Computed values

- GaIr₄MgZn₂ (space group #123): DFT-PBEsol formation energy -0.26 eV/atom
- ordered ZnS₀.₂Se₀.₈ (space group #119): SOGGA formation energy -0.64 eV/atom
- C₃HfMoV (space group #164): r2SCAN+SOC formation energy -0.52 eV/atom
- Na₂ScSe₄Y (space group #10): optPBE-vdW formation energy -1.72 eV/atom
- Al₃CoTi₂ (space group #123): DFT-r2SCAN formation energy -0.47 eV/atom
- AgGa₃Sc₂ (space group #25): DFT-PBEsol formation energy -0.57 eV/atom
- GaIn₅Sb₆ (space group #21): AM05 (remark: doubtful: it includes the strain energy of another functional's geometry) formation energy -0.10 eV/atom
- Sc2Se3 (space group C2/m): DFT-PBEsol formation energy -1.67 eV/atom
- ordered Mg₀.₂₅Zn₀.₇₅S (space group #156): PET-OMat-S (machine-learned potential) formation energy -0.96 eV/atom
- B₂V₂Zr (space group #139): RPA@r2SCAN (remark: doubtful: it includes the strain energy of another functional's geometry) formation energy -0.63 eV/atom
- GeLiOsTa (space group #216): DFT-PBEsol formation energy -0.35 eV/atom
- Mg₂Pt (space group #140): DFT-r2SCAN formation energy -0.74 eV/atom [experiment: formation enthalpy -196 kJ/mol (at 298 K, by solution calorimetry)]
- Hf₃S₄Te₂ (space group #164): N12 (remark: doubtful: it includes the strain energy of another functional's geometry) formation energy -1.20 eV/atom
- Pd2AuSbSn (space group P3m1): DFT-r2SCAN formation energy -0.29 eV/atom
- NaCdAs (space group F-43m): SCAN+rVV10 formation energy -0.42 eV/atom
- Hf₃O₂S₂Sc (space group #156): optB86b-vdW formation energy -2.06 eV/atom
- H₆LuNaRu (space group #216): PET-OMAD-S (machine-learned potential) formation energy -0.40 eV/atom
- AlCoFeV (space group #216): DFT (LDA) formation energy -0.47 eV/atom
- LiPbBr3 (space group P21/m): DFT-PBEsol formation energy -1.27 eV/atom
- Cu2HgSiSeTe3 (space group Cm): DFT-r2SCAN formation energy -0.19 eV/atom
- V2Os (space group P-3m1): DFT (LDA) formation energy -0.35 eV/atom
- CaIrSn₃ (space group #107): DFT (LDA) formation energy -0.45 eV/atom
- Cd₃HgSTe₃ (space group #156): DFT-PBEsol formation energy -0.35 eV/atom
- CsCdSbCl6 (space group P312): DFT-r2SCAN formation energy -1.43 eV/atom
- Cs₂KRbSSe (space group #24): DFT-HSE06 formation energy -1.12 eV/atom
- Mo₂SSe₂Te (space group #6): rVV10 formation energy -0.56 eV/atom
- Bi₃HfHgLa (space group #11): r2SCAN+D3(BJ) formation energy -0.49 eV/atom
- RhSr₂Zn (space group #160): DFT-r2SCAN formation energy -0.38 eV/atom
- HfPt₂S₁₀Ta₂ (space group #12): TM (remark: doubtful: it includes the strain energy of another functional's geometry) formation energy -0.89 eV/atom
- CaZnOTe (space group P63mc): DFT-PBEsol formation energy -1.62 eV/atom
- Al₃BN₂P₂ (space group #6): DFT-HSE06 (remark: doubtful: it includes the strain energy of another functional's geometry) formation energy -0.76 eV/atom
- CsRbZn2Bi2 (space group P4mm): DFT-r2SCAN formation energy -0.34 eV/atom